{"formula": "YCoZn4", "sg": "F-43m", "case": "at 2.5 GPa", "xc": "r²SCAN", "a [angstrom]": 7.094, "theoretical density [g/cm3]": 7.616, "average nearest-neighbour interatomic distance [angstrom]": 2.634, "shortest Co–neighbor distance in the first coordination shell [angstrom]": 2.938, "distance from cobalt to the furthest atom in its first coordination sphere [angstrom]": 3.072, "relative volume variation [%]": -2.156}
{"formula": "Sn₃HfO₈", "sg": "P2, no. 3", "case": "6 GPa", "xc": "r²SCAN", "a [angstrom]": 4.764, "cell length b [angstrom]": 5.664, "lattice parameter c [angstrom]": 5.179, "theoretical density [g/cm3]": 7.874, "average nearest-neighbour interatomic distance [angstrom]": 2.015, "shortest Sn–neighbor distance in the first coordination shell [angstrom]": 2.005}
{"formula": "hexaiodobenzene (periodobenzene)", "case": "(001) in-plane biaxial strain of -2.25%", "xc": "HSE06+D3", "a [angstrom]": 8.723, "cell length b [angstrom]": 4.397, "lattice parameter c [angstrom]": 18.13, "theoretical density [g/cm3]": 4.418, "average nearest-neighbour interatomic distance [angstrom]": 1.745, "shortest I–neighbor distance in the first coordination shell [angstrom]": 2.087, "measured": "C6I6 (P21/c): a = 8.87, b = 4.29 Å (on the paper's own axes)"}
{"formula": "Cu₂Ag₂EuBaGe₄", "sg": "C222, no. 21", "case": "+2% uniaxial deformation along [001]", "xc": "GGA-PBEsol", "a [angstrom]": 6.101, "cell length b [angstrom]": 10.36, "lattice parameter c [angstrom]": 6.291, "theoretical density [g/cm3]": 7.709, "average nearest-neighbour interatomic distance [angstrom]": 2.686, "shortest Ge–neighbor distance in the first coordination shell [angstrom]": 2.485}